First-principles data

Al3SbAs2 in Imm2 by HSE06 hybrid DFT => theoretical smallest direct gap 1.64 eV
Ru7C in R-3m by r2SCAN meta-GGA => magnetic moment per atom 0.00 μB/atom
BaCuTeF in P4/nmm by r2SCAN meta-GGA => magnetic moment per atom 0.00 μB/atom
Cu4Si3 in P-4m2 by r2SCAN meta-GGA => theoretical energy gap 0.00 eV
CsGa3Te8Cl12 in R32 by r²SCAN+rVV10 => magnetic moment per atom 0.00 μB/atom
Ag5TiS4 in P2/c by r²SCAN+rVV10 (remark: the magnetic order is undecided) => max. atomic moment 0.38 Bohr magnetons, energy gain of the FM state over the most stable alternative spin configuration -2 meV per magnetic atom
Y4TiF16 in P-1 by r²SCAN+rVV10 => formation energy from the elements -4.29 eV atom⁻¹
SrMnGeO5 in C2/m by r²SCAN+U => formation energy from the elements -2.33 eV atom⁻¹
Cu2MgSnS4 in I-42m by r²SCAN+rVV10 => mass per unit volume 4.06 g/cm³, energy relative to the most stable decomposition products 29 meV per atom, cohesive energy Ec 3.96 eV atom⁻¹
HfTa2Si2N6 in R-3m, plane: (0 0 1), along: 1 0 0 by r2SCAN meta-GGA => (001)[100] ideal shear strength 1.1 GPa, critical shear strain γc at peak stress 3 %
Co2N in Cmmm by r2SCAN meta-GGA => formation energy from the elements 0.18 eV atom⁻¹
CrGeTe3 in R-3 by r²SCAN+rVV10 => bulk elastic modulus 30 GPa; vs lab value: bulk modulus = 48 GPa (298 K, Birch-Murnaghan fit with pressure derivative 4, high-pressure XRD)
Zr3O in P6222 by DFT (PBEsol) => mass per unit volume 6.90 g/cm³, energy relative to the most stable decomposition products 22 meV per atom, density of states at the Fermi energy 0.63 per eV per atom
MgV3Si2O8 in R-3m by r²SCAN+U => V/N 9.8 Å^3/atom
TiNi5Ge in I4/mmm by r2SCAN meta-GGA => magnetic moment per atom 0.00 μB/atom
Na4SrLa3Ta2V6O24 in P1 by r2SCAN meta-GGA => formation energy from the elements -2.97 eV atom⁻¹
HfNi3H in Pm-3m by r2SCAN meta-GGA => formation energy from the elements -0.23 eV atom⁻¹
Li2Nb3O3 in Cm by r2SCAN meta-GGA => V/N 11.2 Å^3/atom
LaTaTcO6 in F-43m by r²SCANh => saturation magnetization 0.00 T
Na3AgPd2Te4 in Cm by r2SCAN meta-GGA => formation energy from the elements -0.64 eV atom⁻¹
Cu3(PO4)2 in P21/c by r2SCAN meta-GGA => theoretical energy gap 1.10 eV
Rb2SnO2S in Cmcm by HSE06 hybrid DFT => theoretical energy gap 3.48 eV
ScMnInBi3 in P63mc by r²SCAN+rVV10 => formation energy from the elements -0.21 eV atom⁻¹
MgMo2N4 in Pmma by r2SCAN meta-GGA (remark: the magnetic order is undecided) => magnetic moment per atom 0.12 μB/atom
Sr2In3N2 in Cmcm by r2SCAN meta-GGA => V/N 20.9 Å^3/atom
SrZnAl2S5 in Pna21 by r2SCAN meta-GGA => energy relative to the most stable decomposition products 103 meV per atom, cohesive energy Ec 4.24 eV atom⁻¹
SiP2N4S in P21 by r²SCAN+rVV10 => formation energy from the elements -0.53 eV atom⁻¹
Cr4GaGeC2 in P-6m2 by r2SCAN meta-GGA => V/N 11.9 Å^3/atom
Ti4CrGa3 in I4/mcm, u: 5.8, double counting: fixed, bands: pbesol, kelvin: 600 by PBEsol+DMFT at 600 K with U = 5.8 eV and a fixed double counting => spectral weight on magnetic ions normalised to the total at the poorer edge of the DMFT energy gap, assigned 0 if there is no gap or a broad band sets it 0.00 %
wurtzite LiBr in P63mc by r²SCAN+rVV10 => V/N 24.5 Å^3/atom; vs lab value: LiBr (Fm-3m): volume = 20.81 Å³/atom (diffraction)
Nb3N2 in R-3c by r2SCAN meta-GGA => formation energy from the elements -1.13 eV atom⁻¹
BaGe2O4 in P21/c by r2SCAN meta-GGA => mass per unit volume 4.40 g/cm³, energy relative to the most stable decomposition products 67 meV per atom, cohesive energy Ec 5.14 eV atom⁻¹